First-principles data

With r²SCAN+D3(BJ), we obtain for B1 Cl5 Ge1 H3 P1 Pb1 (P21/m) (at 1 GPa) a volume of 24 Å³/atom.
Calculations on GaBAs2 (P-4m2) with PBEsol yield a volume of 18 Å³/atom.
Calculations on NpNi2Ge2 (P4/mmm) (+1% uniaxial strain along [001]) with SevenNet-l3i5 (machine-learned potential) yield a volume of 16 Å³/atom.
With PET-OMat-S+D3(BJ) (machine-learned potential), we obtain for Be2 S3 Te2 Zn3 (R3m) a volume of 20 Å³/atom.
Calculations on Er1 K1 O2 (R-3m) (-0.8% uniaxial strain along [0001]) with PET-OMat-S (machine-learned potential) yield a volume of 16 Å³/atom. Experiment gives unstrained Er1 K1 O2 (R-3m) a volume of 15.78 Å³/atom (diffraction).
Calculations on Ce1 Si2 (I41/amd) with PET-OMat-S (machine-learned potential) yield a volume of 20 Å³/atom.
With PBEsol, we obtain for Mg2Pd6B (Fm-3m) (+3% uniaxial strain along [110]) a volume of 14 Å³/atom.
Calculations on N6 O1 P4 (Pnnm) with MACE-MPA-0 (machine-learned potential) yield a volume of 13 Å³/atom.
Calculations on stannite Cu2HgSiTe4 (I-42m) (at 3 GPa) with HSE06 yield a volume of 27 Å³/atom.
Calculations on Na3 Se3 Ta1 Te1 (Cmc21) with PBEsol yield a volume of 27 Å³/atom.
With optB86b-vdW, we obtain for B1-MoN a volume of 10 Å³/atom. As measured, MoN (P63mc) has a volume of 10.01 Å³/atom (diffraction).
With PBEsol, we obtain for HfNbCoSi2 (C2/m) (-1.5% biaxial strain in the (010) plane) a volume of 14 Å³/atom.
Calculations on Pb2SiGe2 (Cm) with PBEsol yield a volume of 28 Å³/atom.
With HSE06, we obtain for Pb3 Pd2 Zr1 (Fmm2) a volume of 22 Å³/atom.
Calculations on Cd4 Cs2 K1 Rb1 Sb4 (C2/m) (at 2 GPa) with r²SCAN yield a volume of 35 Å³/atom.
Calculations on O9 Pb3 Sn1 Ti1 Zr1 (Cm) (-0.5% biaxial strain in the (010) plane) with r²SCAN yield a volume of 14 Å³/atom.
With PET-OMat-S (machine-learned potential), we obtain for Cs1 Na1 Se1 Te1 (P3m1) a volume of 42 Å³/atom.
With r²SCAN, we obtain for V3RhPt4 (Amm2) (at 8 GPa) a volume of 14 Å³/atom.
Calculations on NaLiNb2S4 (P-3m1) with HSE06 yield a volume of 17 Å³/atom.
Calculations on beta-Cr2N (P-31m) (at 16 GPa) with SevenNet-l3i5 (machine-learned potential) yield a volume of 9 Å³/atom. As measured, Cr2N (P-31m) at ambient pressure has a volume of 9.97 Å³/atom (diffraction).
With r²SCAN, we obtain for Cl4 Cs1 K2 Rb1 (P2/m) a volume of 35 Å³/atom.
Calculations on P1 V1 (I41md) with PBEsol yield a volume of 13 Å³/atom. In the lab, P1 V1 (P63/mmc) shows a volume of 13.62 Å³/atom (diffraction).
Calculations on Ag3 Cd1 (P63/mmc) with r²SCAN yield a volume of 18 Å³/atom.
Calculations on Al1 Co2 In1 O8 (P-1) (no spin) with PBEsol yield a volume of 9 Å³/atom.